Computed values

We ran GGA-PBE on Al2YLaO6 [R32, no. 155] (remark: doubtful) and found that its directionally averaged hole effective mass (harmonic mean) is 1.013 mₑ. We ran r²SCAN on FeNi [R-3m, no. 166] and found that its N(E) within ~0.2 eV of E_F is 0.915 states/eV per atom, its average v_F is 3.687 10⁵ m/s, its spin polarization near the Fermi level is -69.71 % and its maximum local spin moment is 2.886 μB. When FeNi (alloy, Fm-3m) is measured, the ordered moment is 2.6 μB (for Fe, neutron diffuse scattering). We ran HSE06@PBE on AlIn5P6 [Cm, no. 8] (-2% strain applied along the [001] axis) and found that its computed bandgap energy is 1.66 eV. When AlInO3 [P6_3/mmc, no. 194] is calculated with r²SCAN (remark: without LO-TO splitting), the ω_max(Γ) is 784 1/cm. We ran PET-MAD-S 1.6 (machine-learned potential) on SnPtLu [P-62m, no. 189] and found that its average volume per atom is 20.7 Å3/atom. When Ta2O5 [C2/m, no. 12] (ε_biax = -1% in the (001) plane) is calculated with optB88-vdW, the computed minimum direct energy gap is 2.122 eV. When unstrained Ta2O5 (Amm2) is measured, the band gap is 4.0 eV (powder, diffuse reflectance). When a two-dimensional crystal of HfSSe (uniaxial ε = -0.8% along the shortest lattice translation) is calculated with SCAN, the electron affinity is 5.05 eV. We ran GGA-PBE on TiBaO2S [Pm, no. 6] and found that its directionally averaged hole effective mass (harmonic mean) is 0.753 mₑ, its shear modulus (VRH average) is 28.47 GPa, its Young's modulus E in the Hill approximation is 72.66 GPa, its Voigt-Reuss-Hill Poisson ratio ν_VRH is 0.276 and its longitudinal sound velocity v_l (polycrystalline) is 4.542 km/s. We ran GFN1-xTB (tight binding) on Al5InP6 [Cm, no. 8] (-3% strain applied along the [010] axis) and found that its average volume per atom is 22.0 Å3/atom. We ran GGA-PBE on GeHf2O6 [C222, no. 21] (ε_biax = +1% in the (100) plane) and found that its maximum distance from Ge to its first-shell neighbors is 1.772 Å and its strain perpendicular to the (100) plane is -1.383 %. We ran r²SCAN on vacancy-ordered double perovskite Cs2SnCl6 [Fm-3m] and found that its computed minimum direct energy gap is 3.192 eV. As measured, Cs2SnCl6 (Fm-3m) has a band gap of 3.9 eV (vacancy-ordered double perovskite). When a two-dimensional crystal of ordered W0.5Mo0.5Se2 is calculated with rSCAN, the electron effective mass m* is 0.43 mₑ. When InLuN2 [P4/mmm, no. 123] is calculated with GGA-PBE, the average volume per atom is 13.3 Å3/atom. We ran LDA on BN [Fmm2, no. 42] (-1% strain applied along the [001] axis) and found that its computed bandgap energy is 3.32 eV. As measured, unstrained BN (hexagonal, P63/mmc) has a band gap of 5.9 eV (direct). We ran GGA-PBEsol on PtMn3N [R-3m, no. 166] (ε_biax = +2% in the (10-10) plane) and found that its N(E) within ~0.4 eV of E_F is 1.121 states/eV per atom, its maximum local spin moment is 2.372 μB and its mean biaxial stress (tension positive) is 4.758 GPa. When MnCuP [P4/nmm, no. 129] is calculated with GGA-PBE, the average volume per atom is 12.5 Å3/atom.